Simulation summary

We ran LDA on cassiterite (tin(IV) oxide) (-3% biaxial strain in the (001) plane) and found that its calculated lowest direct bandgap is 1.115 eV. In the lab, unstrained SnO2 (P42/mnm) shows a band gap of 3.54 eV. We ran SCAN on rutile GeO2 [P42/mnm] (-2.4% biaxial strain in the (001) plane) and found that its calculated lowest direct bandgap is 2.485 eV. In experiments on unstrained GeO2 (rutile, P42/mnm), the band gap is 4.68 eV. When Al2BP3 [#119] (+0.5% uniaxial strain along [100]) is calculated with HSE06, the calculated lowest direct bandgap is 1.757 eV. When NaCl-type strontium monotelluride (+2.4% biaxial strain in the (110) plane, other dimensions held) is calculated with PBE0@PBE, the calculated lowest direct bandgap is 3.917 eV. Experiment gives unstrained SrTe (Fm-3m) a smallest direct gap of 3.6 eV (optical spectroscopy). When ordered Ga0.5Sc0.5N [#166] is calculated with PBEsol, the calculated lowest direct bandgap is 1.197 eV. We ran HSEsol on half-Heusler YNiSb (+1.5% uniaxial strain along [001]) and found that its calculated lowest direct bandgap is 1.569 eV. When calcite-type cadmium(II) carbonate (+1.5% uniaxial strain along [0001], other dimensions held) is calculated with HSE06, the calculated lowest direct bandgap is 5.580 eV. We ran PBE on B1 zinc monoxide and found that its calculated lowest direct bandgap is 1.919 eV. In experiments on ZnO (P63mc), the band gap is 3.2 eV (bulk). We ran PW91 on α-magnesium dihydride and found that its calculated lowest direct bandgap is 4.606 eV. We ran r²SCAN on GeSi2 [#119] and found that its calculated lowest direct bandgap is 0.794 eV. When CaCN2 [R-3m] (+0.8% biaxial strain in the (0001) plane) is calculated with GLLB-SC, the calculated lowest direct bandgap is 7.403 eV. When ZB gallium monoarsenide (-3% biaxial strain in the (111) plane) is calculated with HSE06@PBE, the calculated lowest direct bandgap is 1.275 eV. Experimentally, unstrained GaAs (zincblende, F-43m) has a band gap of 1.42 eV (300 K, spectroscopic ellipsometry). When lithium iodide [#225] is calculated with LDA, the calculated lowest direct bandgap is 4.518 eV. As measured, LiI (Fm-3m) has an optical gap of 5.94 eV (lowest exciton peak). We ran PBEsol on B1 strontium monosulfide and found that its calculated lowest direct bandgap is 2.762 eV. Measurements on SrS (Fm-3m) find a smallest direct gap of 4.83 eV (NaCl structure, 2 K, at X). When ordered Ga0.5Al0.5N [#156] is calculated with LDA, the calculated lowest direct bandgap is 3.037 eV. When CuRhO2 [R-3m] (on the lattice of CuAlO2) is calculated with PBEsol, the calculated lowest direct bandgap is 0.999 eV.